DFT results

FeCoNi3 in Cm by r²SCAN+rVV10 -> atomic volume 11 Å3/atom
Ba₃Hf₂TiP₆ in C2/m by HSE06 -> atomic volume 24 Å3/atom
Y2Sc2InN5 in R3m by vdW-DF2 -> atomic volume 14 Å3/atom
Cd₃Mg₂S₅ in I4̄m2 by PET-OMAD-S (machine-learned potential) -> atomic volume 24 Å3/atom
CuGa₂AsS₂ in I4̄m2, -1% uniaxial strain along [100] by PET-MAD-S 1.6+D3(BJ) (machine-learned potential) -> atomic volume 20 Å3/atom
HfAu₅Al in P4/mmm by SevenNet-0 (machine-learned potential) (remark: doubtful: it relaxed to a cell whose proportions differ from the given one's by over 8%) -> atomic volume 19 Å3/atom
TiTe2S in P21/m by HSE06+D3(BJ) -> atomic volume 21 Å3/atom
TaAl in Cmmm by PET-OMAD-S (machine-learned potential) (remark: doubtful) -> atomic volume 16 Å3/atom
Ca₂Pd₂Mg in Immm by vdW-DF-cx -> atomic volume 22 Å3/atom
Ge₃Se₄O₂ in P1 by r²SCAN -> atomic volume 23 Å3/atom
MoPd₄ in R3̄m by r²SCAN -> atomic volume 15 Å3/atom
KInS in P2₁/m, +2% biaxial strain in the (001) plane by OFR2 -> atomic volume 30 Å3/atom
Ag₂In₂Se₃S in Pm, -1% uniaxial strain along [010] by OFR2 -> atomic volume 27 Å3/atom
magnesium gallium selenide (MgGa₂Se₄) in P4̄2m by HSE06 -> atomic volume 26 Å3/atom
CaAgCuSi₂ in I4̄m2 by HISS -> atomic volume 18 Å3/atom
copper selenophosphate (Cu₃PSe₄) in P4̄3m by HISS -> atomic volume 21 Å3/atom [measured: Cu3PSe4 (Pmn21): volume = 20.45 Å³/atom (diffraction)]